Calculated properties

Task: estimate the rev-vdW-DF2 result for skippenite (Bi2Se2Te).
Answer: mean atomic volume 30.8 Å^3/atom
Experimentally, Bi2Se2Te (R-3m) has a volume of 29.43 Å³/atom (diffraction).

Task: estimate the HISS+SOC result for TaPd2 (Cmcm, orthorhombic) (remark: doubtful; without LO-TO splitting).
Answer: ω_max(Γ) 232 cm⁻¹

Q: What does vdW-DF-cx give for NbVN2 (Imm2, orthorhombic) (uniaxial [001] strain of +1.2%)?
A: The average DOS within approximately ±0.2 eV of the Fermi level is 0.157 states/eV per atom and the average electron speed at the Fermi level is 2.633 10⁵ m/s.

Q: What does PET-OMat-S (machine-learned potential) give for AlBN2 (Pmc2_1, orthorhombic) (-3.6% (100) biaxial strain)?
A: The mean phonon thermal conductivity κph at a temperature of 300 K is 36.78 W/m·K and the κl,avg (300 K, no isotope scattering) is 37.22 W/m·K.

Q: What does DFT (LDA) give for B8 AlAs (-1.2% (0001) biaxial strain)?
A: The average DOS within approximately ±0.2 eV of the Fermi level is 0.221 states/eV per atom, the average electron speed at the Fermi level is 6.234 10⁵ m/s, the E(ε) − E(0) is 2.158 meV/atom and the mean in-plane stress (negative in compression) is -1.883 GPa.

Task: estimate the DFT-PBEsol result for Ni2CuSn (I4/mmm, tetragonal).
Answer: lowest optical-branch frequency at the BZ center (negative for an imaginary mode) 148.3 cm⁻¹

Task: estimate the DFT-r2SCAN result for Pt5AgSi (P4/mmm).
Answer: calculated band-gap energy 0.00 eV

Q: What does PBEsol+D3(BJ) give for NaMgP (P4/nmm)?
A: The calculated band-gap energy is 1.62 eV.

Task: estimate the HISS result for AuIn2 (Fm-3m) (+1.6% uniaxial strain along [111]).
Answer: mean atomic volume 23.5 Å^3/atom
When unstrained AuIn2 (Fm-3m) is measured, the volume is 22.91 Å³/atom (diffraction).

Q: What does M06-SX give for SnBr4 (I-42m)?
A: The calculated band-gap energy is 4.39 eV.

Q: What does HISS give for Cd3Sn3BiAs2Sb3 (Cm, monoclinic)?
A: The alloy formation enthalpy from the R3m parent compounds CdSnAsSb and CdSnBiSb is -2.803 meV/atom.

Q: What does MACE-MPA-0 (machine-learned potential) give for Pb4CdTe5 (I4/mmm, tetragonal)?
A: The lowest optical-branch frequency at the BZ center (negative for an imaginary mode) is -51.25 cm⁻¹.